{"compound": "L12 FePt₃", "experiment": "volume = 14.42 Å³/atom (diffraction)", "method": "EAM (force field)", "atomic volume [Å³/atom]": 13.9}
{"compound": "AlGa₄Sr", "space_group": "P6/mmm", "system": "same cell size and shape as SrMgGa₄", "method": "PBEsol", "DOS near EF (about ±0.2 eV) [states/eV per atom]": 0.339, "isotropically averaged Drude plasma energy [eV]": 6.543, "basal-plane Drude plasma energy ħω_p [eV]": 7.401, "Drude plasma frequency for light polarized along c [eV]": 4.348, "orientationally averaged ρλ figure of merit [10⁻¹⁶ Ω m²]": 12.01, "ρλ figure of merit for basal-plane transport [10⁻¹⁶ Ω m²]": 9.818}
{"compound": "Co₂PdPtSi₂", "space_group": "P4mm", "system": "+2.25% uniaxial deformation along [110]", "method": "PET-OMat-S (machine-learned potential)", "remark": "without LO-TO splitting", "highest-frequency Γ mode without LO–TO splitting [cm-1]": 422}
{"compound": "As₂CaO₈Pt", "space_group": "C2/m", "system": "-1% biaxial strain parallel to (001)", "method": "PBE0", "atomic volume [Å³/atom]": 13.0}
{"compound": "CsI₂Li", "space_group": "Immm", "method": "vdW-DF", "remark": "doubtful", "harmonic average of the effective mass of holes over crystal directions [mₑ]": 0.989}
{"compound": "BaCdInPd", "space_group": "R3m", "method": "HSE06", "remark": "without LO-TO splitting", "highest-frequency Γ mode without LO–TO splitting [cm-1]": 147}
{"compound": "ScZn₅", "space_group": "F4̄3m", "system": "same cell size and shape as ScCu₅", "method": "PBEsol", "computed Eg [eV]": 0.00}
{"compound": "BaSr3O4", "space_group": "Pm-3m", "system": "at 6 GPa", "method": "MS-B86bl", "atomic volume [Å³/atom]": 17.7}
{"compound": "AlFe₈Ga₂Zn", "space_group": "P1̄", "method": "PBEsol", "bulk modulus [GPa]": 177}
{"compound": "N₂RbV", "space_group": "I4̄2d", "method": "PBEsol", "atomic volume [Å³/atom]": 16.8}
{"compound": "Al₂As₂GaSb", "space_group": "Imm2", "system": "+2.4% biaxial strain parallel to (010)", "method": "PET-OMAD-S (machine-learned potential)", "isotropic average of the lattice thermal conductivity tensor at 300 K [W/(m·K)]": 23.61, "mean κ_lat of the monoisotopic crystal at T = 300 K [W/(m·K)]": 23.91}
{"compound": "NbMoSi4", "space_group": "C2/m", "system": "at 4.5 GPa", "method": "PBEsol", "DOS near EF (about ±0.2 eV) [states/eV per atom]": 0.274}
{"compound": "LaNaSSe", "space_group": "R3m", "method": "PBEsol", "bulk modulus [GPa]": 39}
{"compound": "RuPt2", "space_group": "Cmcm", "method": "r²SCAN", "resistivity ρ at 300 K [μΩ·cm]": 30.4}
{"compound": "AgAs₂Ga₃S₂", "space_group": "P4̄m2", "method": "optB88-vdW", "remark": "without LO-TO splitting", "highest-frequency Γ mode without LO–TO splitting [cm-1]": 338}
{"compound": "Al₂WZn", "space_group": "I4/mmm", "method": "WC", "DOS near EF (about ±0.2 eV) [states/eV per atom]": 0.084}
{"compound": "MoRhTa₆", "space_group": "Cmmm", "method": "PBEsol", "resistivity ρ at 300 K [μΩ·cm]": 13.2}
{"compound": "Heusler InMgNi₂", "method": "r²SCAN", "formation energy [eV atom⁻¹]": -0.18}
{"compound": "SeSnTe", "space_group": "P3̄m1", "system": "-1.5% biaxial strain parallel to (0001)", "method": "HISS", "DOS near EF (about ±0.2 eV) [states/eV per atom]": 0.295}
{"compound": "Na2ZnCl4", "space_group": "Cmmm", "method": "DD-RSH-CAM", "computed smallest direct gap [eV]": 8.110}
{"compound": "InSSeZr", "space_group": "R3m", "method": "HSE06", "atomic volume [Å³/atom]": 24.5}
{"compound": "InMn₂O₆Sb", "space_group": "R3", "method": "LDA", "remark": "not the ground state", "magnetic moment per atom [μ_B/atom]": 0.99}
{"compound": "AgGaSe₂", "space_group": "Pmn2₁", "method": "vdW-DF3-opt2", "remark": "doubtful: it includes the strain energy of another functional's geometry", "energy relative to the I4̄2d phase [meV atom⁻¹]": 73.57}
{"compound": "InLiS₂", "space_group": "I4/mcm", "method": "PET-OMAD-S (machine-learned potential)", "formation energy [eV atom⁻¹]": -0.78}
{"compound": "As₄HfPt₄Ti₂", "space_group": "I4̄2m", "method": "PET-MAD-S 1.6 (machine-learned potential)", "formation energy [eV atom⁻¹]": -0.85}
{"compound": "AgCl₄Li₃", "space_group": "I4̄2m", "method": "PBEsol", "remark": "without LO-TO splitting", "highest-frequency Γ mode without LO–TO splitting [cm-1]": 374}
{"compound": "BaIn₃Mg", "space_group": "I4̄m2", "method": "HISS", "computed Eg [eV]": 0.00}
{"compound": "CSc₃Zn", "space_group": "Pm3̄m", "method": "LDA", "remark": "doubtful: the average over energy may be far from the value at the Fermi level itself, and can even change the other way", "DOS near EF (about ±0.2 eV) [states/eV per atom]": 1.515}
{"compound": "RbCrS2", "space_group": "R3m", "system": "+2% biaxial strain in the (10-10) plane", "method": "revTPSS", "highest spin magnetic moment among all atomic sites [μ_B]": 3.012}
{"compound": "SrO4", "space_group": "C2/c", "method": "r²SCAN", "mean interatomic distance between strontium and its 14 nearest neighbouring atoms [Å]": 2.795}
{"compound": "Al2S2Te", "space_group": "I41md", "method": "r²SCAN", "harmonic average of the effective mass of holes over crystal directions [mₑ]": 1.765}
{"compound": "Al₂Ir₂La", "space_group": "I4/mmm", "method": "PBEsol", "remark": "without LO-TO splitting", "highest-frequency Γ mode without LO–TO splitting [cm-1]": 379}